Calculated properties

LaZnAl (001) (space group #12), 10.9 Å thick / DFT (r2SCAN) / specific surface energy 0.80 J m-2
Co$_2$NiAl$_3$ (11$\bar{2}$0) (space group #156), 4.0 Å thick / hybrid DFT (HSE06) / DOS within ~0.2 eV of E$_F$ 0.233 states/eV per atom / spin polarization near E$_F$ 26.25 % / maximum atom-resolved spin moment 1.998 Bohr magnetons
Ti$_2$CoIrAs$_2$ (space group #115) / DFT-PBEsol / Debye characteristic temperature from elastic data 400.2 K
CoNi$_2$Ga$_6$ (space group #164) / DFT (r2SCAN) / DOS within ~0.2 eV of E$_F$ 0.485 states/eV per atom
Ca$_3$Zn$_4$ (space group #12), Li on the Zn site (Li$_{\mathrm{Zn}}$) (8-fold site), substitution level 1/20 / DFT-PBEsol / substitution energy E$_{sub}$ 0.52 eV
Ga$_4$AlAs$_3$Sb$_2$ (space group #8), neutral Al self-interstitial (Al$_{\mathrm{i}}$), vs. pure elements, 30 atoms/cell / OFR2 (remark: doubtful: it includes the strain energy of another functional's geometry) / E$_f$ 2.62 eV
Cs$_2$YbCl$_4$ (100) (space group #139), 5.3 Å thick / hybrid DFT (HSE06) (remark: doubtful) / calculated min. direct gap 2.800 eV
La$_8$Ge$_3$AsTe$_4$ (space group #166) / DFT (LDA) / DOS within ~0.4 eV of E$_F$ 0.271 states/eV per atom
CeC$_2$ (cerium dicarbide), thin (110)-oriented layer, film thickness ~10 Å / vdW-DF2 / DOS within ~0.2 eV of E$_F$ 2.291 states/eV per atom
AgSeF$_5$ (space group #9), neutral Se on the Ag site (Se$_{\mathrm{Ag}}$), 28-atom supercell / TASK / net spin magnetization integrated over the cell 3 Bohr magnetons / maximum atom-resolved spin moment 1.855 Bohr magnetons
CdHg$_3$S$_2$Te$_2$ (space group #160) / DFT (r2SCAN) / lattice parameter along the a axis 4.417 Å / unit-cell parameter c 43.37 Å / calculated density 7.026 g/cm^3 / ⟨d$_{NN}$⟩ 2.656 Å / shortest interatomic contact 2.544 Å
RuIr2Co (space group I4/mmm), (100) surface, 3.7 Å film / BLYP (remark: doubtful: it includes the strain energy of another functional's geometry) / specific surface energy 2.34 J m-2
Co$_2$Pt$_2$Rh$_3$ (space group #8) / DFT (r2SCAN) / net spin moment 0.94 Bohr magnetons per atom
MgHgSe$_2$ (space group #11), neutral missing Mg atom (v$_{\mathrm{Mg}}$), 32-atom supercell / DFT (r2SCAN) / mean outward NN displacement Δr around the defect -0.002 Å / max. displacement of host atoms 0.373 Å
FrNa$_2$Bi, thin (010)-oriented layer, film thickness ~8 Å, plane indexed on the ordered lattice, K replacing the outermost Na atoms / DFT-PBEsol / ⟨d$_{NN}$⟩ 3.479 Å / thickness between the outermost atoms 7.640 Å / nearest-neighbour distance from a substitution site to the rest of the slab 3.469 Å
SnSi5C6 (space group Cm), Ge substituting for Si (site 2 of 5), 1 in 15 / MACE-MPA-0 (machine-learned potential) / substitution energy E$_{sub}$ 1.12 eV
Mo$_3$S$_2$Se$_3$Te (space group #8), nanosheet, 1 ML / HSE06+D3(BJ) / calculated energy gap 1.93 eV
Nb$_3$Ru (space group #223), vanadium on the Nb site, substitution level 1/24 / PET-OMAD-S (machine-learned potential) / substitution energy E$_{sub}$ 0.14 eV
Nb$_8$TaAl$_3$Mo$_4$ (space group #221) / DFT (r2SCAN) / V/N 17.0 Å³ per atom
Y$_2$GaSnGe (space group #11), neutral missing Ga atom (v$_{\mathrm{Ga}}$), 30-atom supercell / hybrid DFT (HSE06) / DOS within ~0.4 eV of E$_F$ 0.407 states/eV per atom
Rh$_3$Ni (111) (space group #221), 6.4 Å thick / DFT (r2SCAN) / DOS within ~0.2 eV of E$_F$ 1.097 states/eV per atom / spin polarization near E$_F$ -16.16 % / maximum atom-resolved spin moment 1.058 Bohr magnetons
Sr$_2$MnCu$_3$As$_4$ (space group #115) / AM05 (remark: not the ground state; doubtful: it includes the strain energy of another functional's geometry) / formation enthalpy -0.50 eV per atom
Ga8Se5S3 (space group P3m1), neutral Se vacancy (site 2 of 5), 48-atom cell / r2SCAN+D3(BJ) / mean outward NN displacement Δr around the defect -0.353 Å / max. displacement of host atoms 0.358 Å
ZrGeO4 (space group I41/a), Sc substituting for Ge, 1 in 8 / DFT (r2SCAN) / substitution energy E$_{sub}$ -2.36 eV
Rb$_2$MoBr$_5$I (space group #107), neutral I on the Br site (I$_{\mathrm{Br}}$) (5-fold site), 36-atom supercell / DFT (r2SCAN) / DOS within ~0.4 eV of E$_F$ 0.313 states/eV per atom / spin polarization near E$_F$ 95.29 % / net spin magnetization integrated over the cell 8 Bohr magnetons / maximum atom-resolved spin moment 1.652 Bohr magnetons
Ag$_4$Cu$_3$ (101) (space group #139), 8.4 Å thick / DFT (r2SCAN) / specific surface energy 1.28 J m-2
BaGaF$_5$ (space group #15) / DFT (r2SCAN) / V/N 17.4 Å³ per atom [lab value: BaGaF5 (P212121): volume 14.02 Å³/atom (diffraction)]
CdZnSeTe (space group Cc), (010) surface, 17.2 Å film / DFT (r2SCAN) / ionization potential (IP) 5.66 eV
fergusonite yttrium tantalate (space group #15) / DFT (r2SCAN) / V/N 12.3 Å³ per atom [lab value: YTaO4 (P2/c): volume 12.21 Å³/atom (diffraction)]
SnSb$_{11}$ (space group #156), Bi on the Sn site (Bi$_{\mathrm{Sn}}$), substitution level 1/4 / DFT (r2SCAN) / DOS within ~0.4 eV of E$_F$ 0.214 states/eV per atom
HfGe$_3$Si$_2$N$_8$ (space group #12), C on the N site (C$_{\mathrm{N}}$) (next to 1 Ge, 1 Hf and 2 Si), substitution level 1/16 / hybrid DFT (HSE06) (remark: doubtful: it includes the strain energy of another functional's geometry) / substitution energy E$_{sub}$ 3.46 eV
PtPd$_4$Ni$_4$ (space group #139) / hybrid DFT (HSE06) (remark: doubtful: the run may have ended in a false, metastable or unconverged electronic or spin state) / DOS within ~0.4 eV of E$_F$ 0.433 states/eV per atom / spin polarization near E$_F$ -55.18 % / maximum atom-resolved spin moment 1.197 Bohr magnetons